r2SCAN meta-GGA gives C14H18Br2At2N2 [P-1, No. 2] (+0.75% uniaxial deformation along [100]) (remark: doubtful) an orientationally averaged effective hole mass (harmonic average) of 3.691 m_0.
GGA-PBEsol predicts that ordered Zr2Al0.5In0.5 [Pmmn, No. 59] has a mean atomic volume of 20.8 Å³/atom.
GGA-PBEsol predicts that Na3VTe4 (sodium vanadium telluride) [R3m, No. 160] has a frequency of the lowest Γ-point optical mode (negative values denote imaginary frequencies) of 53.99 cm-1.
HSE06 hybrid DFT predicts that Sr2NiF6 (strontium nickel fluoride) [P-3m1, No. 164] has a magnetic moment of 0.22 μ_B/atom.
As measured, unstrained CaAuSb (P63/mmc) has a volume of 23.85 Å³/atom (diffraction). r²SCAN-L gives CaAuSb [P63mc] (+0.8% biaxial strain in the (10-10) plane) a mean atomic volume of 25.4 Å³/atom.
r2SCAN meta-GGA predicts that K2ZrTaN6 (potassium zirconium tantalum nitride) [I4/mmm, No. 139] has a DOS near EF (about ±0.4 eV) of 1.001 states/eV per atom.
sX-LDA gives KVSe2O8 [C2/m] (on the lattice of KVS2O8) a calculated band gap Eg of 3.99 eV.
mBEEF predicts that Al4NP2As [Pmm2] has a mean atomic volume of 17.8 Å³/atom.
mBEEF predicts that Hf2ZrVO8 [P-42m] has a maximum atom-resolved spin moment of 1.041 μ_B and a median photon energy of the optical transitions of 8.049 eV.
DFT-LDA gives Y4CoCuPd [P2/m] a DOS near EF (about ±0.4 eV) of 0.839 states/eV per atom.
GGA-PBEsol gives Hf2CSe MAX phase ((0001) biaxial strain, ε = +1.6%) a mean atomic volume of 15.8 Å³/atom.
GGA-PBEsol predicts that ordered SrHf0.5Zr0.5F6 [C222, No. 21] (using the Ba2HfZrF12 cell parameters) (remark: doubtful) has an orientationally averaged effective hole mass (harmonic average) of 3.046 m_0.
MACE-MPA-0 (machine-learned potential) gives Ti5Mo intermetallic [P-3m1, No. 164] (using the V5Mo cell parameters) a K0 of 264 GPa.
When AsO2 (Pnma) at ambient pressure is measured, the volume is 13.63 Å³/atom (diffraction). r²SCAN+D3(BJ) gives AsO2 [Pmna, No. 53] (at 1.5 GPa) a mean atomic volume of 12.7 Å³/atom.
LAK gives Pb3SnO (lead tin oxide) [Pm-3m, No. 221] a calculated band gap Eg of 0.00 eV.
SOGGA11 predicts that Nb5MoSn2 intermetallic [P-4m2, No. 115] (-3% biaxial (001) strain at constant perpendicular cell length) has a DOS near EF (about ±0.2 eV) of 0.884 states/eV per atom, an E_strain of 45.16 meV/atom and an avg. in-plane stress (+ = tension) of -13.11 GPa.
mBEEF predicts that PbCdF4 (lead cadmium fluoride) [P4/mmm, No. 123] (at 15 GPa) has a mean atomic volume of 13.6 Å³/atom.
HSE06 hybrid DFT predicts that Mo3NbW2Ag2 intermetallic [Pmm2, No. 25] (at 3 GPa) (remark: doubtful: it relaxed to a cell whose proportions differ from the given one's by over 8%) has a DOS near EF (about ±0.2 eV) of 0.636 states/eV per atom.
r2SCAN meta-GGA predicts that HfW2C2 [R-3m] has a mean atomic volume of 12.3 Å³/atom.
MACE-MPA-0 (machine-learned potential) gives MnAl6Sn2 intermetallic [P-62m, No. 189] a ΔEf of -0.01 eV/atom.
rVV10 predicts that C8H12 [C2/c, No. 15] (at 6 GPa) (remark: without LO-TO splitting) has a highest-frequency Γ mode without LO–TO splitting of 3206 cm-1.
PET-MAD-S 1.6 (machine-learned potential) predicts that Pb5SnSe4Te2 [Pm, No. 6] has a mean atomic volume of 31.3 Å³/atom.
HSE06+D3 predicts that C3H3BrN2Se3 [P21/m] has a mean atomic volume of 18.8 Å³/atom.
vdW-DF3-opt1 gives Ti2Ru4Ni2Al3Si [I4mm] (-3% biaxial strain in the (001) plane) a DOS near EF (about ±0.4 eV) of 0.501 states/eV per atom.
PBEsol+D3(BJ) predicts that C4H12Br4CuN2 [C2/c, No. 15] (at 6 GPa) has a magnetic moment of 0.04 μ_B/atom.
MACE-MPA-0 (machine-learned potential) gives HfNi6As (hafnium nickel arsenide) [P4/mmm, No. 123] a mean atomic volume of 12.2 Å³/atom.
GGA-PBEsol gives Mn2FePdNi2 intermetallic [P3m1, No. 156] a magnetic moment of 1.82 μ_B/atom.
Experiment gives SrCO3 (Pnma) a volume of 12.76 Å³/atom (diffraction). r2SCAN meta-GGA predicts that post-aragonite SrCO3 [Pmmn] has a mean atomic volume of 11.7 Å³/atom.
MGGAC predicts that Cs2H2SSe [P-1] has an orientationally averaged effective hole mass (harmonic average) of 1.374 m_0.
r²SCAN-L gives D019 Ti3In [P63/mmc, No. 194] (-1% uniaxial deformation along [1-100]) a DOS near EF (about ±0.2 eV) of 0.943 states/eV per atom.
r²SCAN+rVV10 predicts that ordered GaP0.4As0.2Sb0.4 [I-4m2, No. 119] ((001) biaxial strain, ε = -2%) has a calculated band gap Eg of 0.67 eV.
HSEsol predicts that Nb3Mn5Co3Al intermetallic [P3m1, No. 156] has a mean atomic volume of 11.9 Å³/atom.